{"compound": "Sr16Y7Bi8SiO48", "space_group": "P1", "method": "r2SCANh", "formation enthalpy [eV per atom]": -2.62}
{"compound": "K3AlO3", "space_group": "C2/m", "method": "HSEsol", "computed direct band gap [eV]": 4.65, "D_calc [g/cc]": 2.72, "E_hull (compound itself excluded from the hull) [meV atom⁻¹]": -20}
{"compound": "ThSi2-type YSi2", "space_group": "I41/amd", "method": "r²SCAN", "lowest formation energy of an A_B + B_A antisite defect pair [eV]": 4.32}
{"compound": "Sc5GaS4", "space_group": "I4/m", "method": "r2SCAN+rVV10", "D_calc [g/cc]": 3.86, "E_hull (compound itself excluded from the hull) [meV atom⁻¹]": 19, "cohesive energy per atom [eV per atom]": 5.50, "DOS at the Fermi level [per eV per atom]": 0.34}
{"compound": "Ni3GeS", "space_group": "Pmc21", "method": "r²SCAN", "bulk modulus B_0 [GPa]": 138}
{"compound": "Mg3HgS4", "space_group": "P-43m", "method": "the study of doping limits (r2SCAN+rVV10, against HSE06's band edges)", "n-type doping limit below the CBM [eV]": 0.05, "lowest Fermi level attainable by p-type doping, referenced to the VBM [eV]": 0.49}
{"compound": "NaTlS3", "space_group": "Cm", "method": "r2SCAN+rVV10", "hole polaron level above the VBM [eV]": 0.65, "hole self-trapping energy [eV]": 0.21}
{"compound": "Lu3AlO6", "space_group": "Cmc21", "method": "r²SCAN", "self-trapping energy of the electron polaron [eV]": 0.32, "electron polaron level below the CBM [eV]": 2.02, "E_CBM − E_level for an electron self-trapped on lutetium [eV]": 2.02}
{"compound": "MgCd3Se4", "space_group": "P-43m", "method": "the study of doping limits (r2SCAN, against HSE06's band edges)", "n-type doping limit below the CBM [eV]": -0.76, "lowest Fermi level attainable by p-type doping, referenced to the VBM [eV]": 0.08}
{"compound": "Li2CaAg2", "space_group": "P4/mmm", "method": "r²SCAN", "formation enthalpy [eV per atom]": -0.18}
{"compound": "SnAsTe3", "space_group": "R3m", "method": "r²SCAN", "volume per atom [Å3/atom]": 30.9}
{"compound": "Y2Te3 (yttrium(III) telluride)", "space_group": "Fddd", "method": "r2SCAN+rVV10", "formation enthalpy [eV per atom]": -1.68}
{"compound": "Ag3BO3 (silver orthoborate)", "space_group": "R-3c", "method": "r²SCAN", "G-modulus [GPa]": 11, "Young's modulus [GPa]": 33}
{"compound": "MgO (magnesium oxide)", "space_group": "F-43m", "method": "r2SCAN+rVV10", "net magnetic moment μ [μ_B/atom]": 0.00}
{"compound": "TiV2O4", "space_group": "Cmmm", "method": "r2SCAN+rVV10", "volume per atom [Å3/atom]": 10.5}
{"compound": "ScGaO3", "space_group": "P63cm", "method": "HSE06", "minimum vertical separation between the two lowest conduction bands near the CBM (HSE06, up to 5 eV) [eV]": 0.92}
{"compound": "Sb4Te2S", "space_group": "R-3m", "method": "r2SCAN+D4", "formation enthalpy [eV per atom]": -0.12}
{"compound": "Mn7ZnN2 (100)", "space_group": "P4/mmm", "method": "r²SCAN", "γ_surf [J m⁻²]": 1.38}
{"compound": "Zn31GeO16S16", "space_group": "C2", "method": "r2SCANh", "net magnetic moment μ [μ_B/atom]": 0.00}
{"compound": "ZrWO4", "space_group": "P-1", "system": "(1-11) surface, against: TiO2", "method": "HSE06, as a correction to r2SCAN+rVV10", "ionization potential from the HSE06 hybrid functional [eV]": 5.22, "HSE06 electron affinity [eV]": 3.69}
{"compound": "Ti2Ge3Si (130)", "space_group": "C2221", "method": "r²SCAN", "γ_surf [J m⁻²]": 1.43}
{"compound": "Ba2TaN3", "space_group": "C2/c", "system": "neutral V_N center", "method": "r²SCAN", "total magnetic moment change ΔM upon vacancy formation [μ_B]": 1}
{"compound": "ZrTiPd", "space_group": "Amm2", "method": "r2SCAN+rVV10", "volume per atom [Å3/atom]": 17.9}
{"compound": "Cr2Ru", "space_group": "Fd-3m", "method": "r²SCAN", "remark": "the magnetic order is undecided", "net magnetic moment μ [μ_B/atom]": 0.00}
{"compound": "Ba8HfZr7O24", "space_group": "Pm-3m", "method": "r2SCAN0", "computed band gap E_g [eV]": 5.92}
{"compound": "CaZrNi2As2 (01-12)", "space_group": "P-3m1", "system": "no spin", "method": "r2SCAN+rVV10", "γ_surf [J m⁻²]": 1.46}
{"compound": "Zn2Ge3O8", "space_group": "P4332", "system": "Ga_Ge center", "method": "the study of a defect (r2SCAN, against HSE06's band edges, with one trapped carrier's self-interaction removed)", "defect formation energy (DFE) with E_F at the center of the band gap, under defect-favoring growth conditions [eV]": 1.17}
{"compound": "BaAl2O4", "space_group": "Pnma", "method": "r²SCAN", "volume per atom [Å3/atom]": 12.0, "expt.": "BaAl2O4 (P6322): volume 14.88 Å³/atom (diffraction)"}
{"compound": "Zr2RuAl3 (21-30)", "space_group": "P63/mmc", "method": "r²SCAN", "work function φ [eV]": 3.91}
{"compound": "In5As3Se3", "space_group": "Pmm2", "method": "r²SCAN", "D_calc [g/cc]": 5.27, "E_hull (compound itself excluded from the hull) [meV atom⁻¹]": 11, "cohesive energy per atom [eV per atom]": 3.08}
{"compound": "In5Te", "space_group": "Cm", "method": "r²SCAN", "formation enthalpy [eV per atom]": -0.09}
{"compound": "Pb3(BO3)2", "space_group": "C2/m", "method": "G0W0 with spin-orbit coupling", "computed band gap E_g [eV]": 4.17}